We ran r2SCAN meta-GGA on cubic Li₂CuIn (Fm3̄m, no. 225) and found that its E_form is -0.1 eV atom⁻¹.

When trigonal Mn₄Ta₂O₉ (P3̄c1, no. 165) is calculated with PBE+U, the E_form is -2.7 eV atom⁻¹.

When cubic KBiTi₂O₆ (Fm3̄m, no. 225) is calculated with r2SCAN meta-GGA, the E_form is -2.6 eV atom⁻¹.

We ran DFT (PBEsol) on tetragonal Hf₃TiS₈ (I4̄2m, no. 121) and found that its E_form is -1.3 eV atom⁻¹.

We ran DFT-LDA on TlSe-type thallium indium diselenide and found that its E_form is -0.5 eV atom⁻¹.

When hexagonal SrO (strontium oxide) (P6₃/mmc, no. 194) is calculated with MACE-MPA-0 (machine-learned potential), the E_form is -2.8 eV atom⁻¹. Measurements on SrO (Fm-3m) find a formation enthalpy of -592 kJ/mol (298 K, Kubaschewski thermochemical tables).

We ran DFT-LDA on hexagonal CoCu (P6̄m2, no. 187) and found that its E_form is 0.2 eV atom⁻¹.

We ran DFT (PBE) on hexagonal MoReS₄ (P6̄m2, no. 187) (remark: doubtful: it includes the strain energy of another functional's geometry) and found that its E_form is -0.6 eV atom⁻¹.

We ran DFT (PBE) on orthorhombic Pb₂TiSnO₆ (Pmm2, no. 25) and found that its E_form is -1.8 eV atom⁻¹.

When rhombohedral GaInAsSb (R3m, no. 160) is calculated with AM05, the E_form is -0.2 eV atom⁻¹.

We ran DFT (PBEsol) on orthorhombic KScHf₂O₆ (Amm2, no. 38) (remark: doubtful: it includes the strain energy of another functional's geometry) and found that its E_form is -3.3 eV atom⁻¹.

We ran DFT-LDA on MoSSe (P3m1) (remark: doubtful: it includes the strain energy of another functional's geometry) and found that its E_form is -0.6 eV atom⁻¹.